First-principles data

Within r2SCAN, C2Si in P3m1 is found to have a lowest Γ-point phonon frequency excluding acoustic modes (imaginary reported as negative) of 237.7 cm^-1.

Ag2PdP2O7 in C2/c (+2% biaxial strain in the (010) plane) was studied in PBE, where its distance from O to its farthest first-shell neighbor equals 1.627 Å and its (010) out-of-plane strain equals -3.057 %.

Within PBEsol, SnSi6C7 in R3m (-2% biaxial strain in the (0001) plane) is found to have a V/N of 10.7 Å³/atom.

Within vdW-DF2, shandite-type Ni3Sn2S2 is found to have a N(E) within ~0.2 eV of EF of 0.449 states/eV per atom.

SnGe3Si2N8 in Pm was studied in HSE06@PBE, where its computed minimum direct energy gap equals 3.385 eV.

Within HSE06@PBE, Ga3AlP4 in Amm2 (at 1.5 GPa) is found to have a computed minimum direct energy gap of 2.257 eV.

V4Ag5 in I4/mmm was studied in PET-MAD-S 1.6 (machine-learned potential) (remark: without LO-TO splitting), where its highest-frequency Γ mode without LO–TO splitting equals 330 cm^-1.

Co2Si in Pnnm (on the lattice of Pd2Si) was studied in PBEsol, where its N(E) within ~0.4 eV of EF equals 1.292 states/eV per atom, its spin polarization around the Fermi energy equals -55.41 % and its highest spin moment of any atom equals 1.148 μ_B.

Within PET-OMat-S (machine-learned potential), Mo5Ge3 in I4/mcm is found to have a V/N of 15.3 Å³/atom.

NaCl-type SnSe was studied in r2SCAN, where its V/N equals 27.2 Å³/atom. In the lab, it shows a volume of 27.27 Å³/atom (diffraction).

BaH2 in P-62m was studied in PBE, where its calculated density equals 4.207 g/cm^3, its average nearest-neighbor distance ⟨dNN⟩ equals 2.698 Å, its lattice parameter along the a axis equals 6.813 Å, its unit-cell parameter c equals 4.105 Å and its avg. 1NN shell distance (H site) equals 2.933 Å. Experiment gives BaH2 (Pnma) a density of 4.21 g/cm³ (298 K).

Within WC, Au2Se3 in Fdd2 (remark: doubtful: it includes the strain energy of another functional's geometry) is found to have a formation energy of 0.03 eV per atom.

Within LDA, CsCl-type NiMn (on the lattice of NiGa) is found to have a net spin moment of 2.10 μ_B/atom.

Sn4Ge4SeTe7 in Cm (-1.5% biaxial strain in the (100) plane) was studied in PET-MAD-S 1.6 (machine-learned potential), where its V/N equals 30.3 Å³/atom.

Within MACE-MPA-0 (machine-learned potential), Sn5Ge7Si4 in P3m1 is found to have a V/N of 26.0 Å³/atom.

Ga5AsSb4 in R3m was studied in PBEsol, where its V/N equals 27.4 Å³/atom.